{"formula": "Co2Ni3Ru3", "sg": "Immm", "xc": "DFT (LDA)", "remark": "doubtful: it includes the strain energy of another functional's geometry", "enthalpy of formation [eV/atom]": 0.15}
{"formula": "MgV4InN2", "sg": "P-6m2", "xc": "PET-MAD-S 1.6 (machine-learned potential)", "mean atomic volume [Å^3/atom]": 13.0}
{"formula": "InAl2N3", "sg": "P-3m1", "case": "+3% uniaxial strain along [1-100], other dimensions held", "xc": "B3LYP", "calculated E_g^dir [eV]": 4.264}
{"formula": "HfCo4Pt", "sg": "F-43m", "xc": "DFT-r2SCAN", "remark": "without LO-TO splitting", "top zone-centre optical mode [cm^-1]": 269}
{"formula": "Ta2MoSi6", "sg": "C222", "xc": "PBEsol+DMFT", "calculated E_g [eV]": 0.00}
{"formula": "Hf2ZnGa5", "sg": "Cmmm", "xc": "DFT-HSE06", "mean atomic volume [Å^3/atom]": 17.0}
{"formula": "TiMoZn4", "sg": "F-43m", "xc": "SevenNet-0 (machine-learned potential)", "shear modulus (VRH average) [GPa]": 44.76, "VRH Young's modulus [GPa]": 120.5, "elastic stiffness c11 [GPa]": 183.6, "elastic stiffness c12 [GPa]": 103.9, "elastic stiffness c44 [GPa]": 48.34, "ν_VRH": 0.346}
{"formula": "idealized high-cristobalite GaPO4", "xc": "r2SCANh+SOC", "calculated E_g^dir [eV]": 6.196, "observed": "GaPO4 (P3121): band gap 7.1 eV"}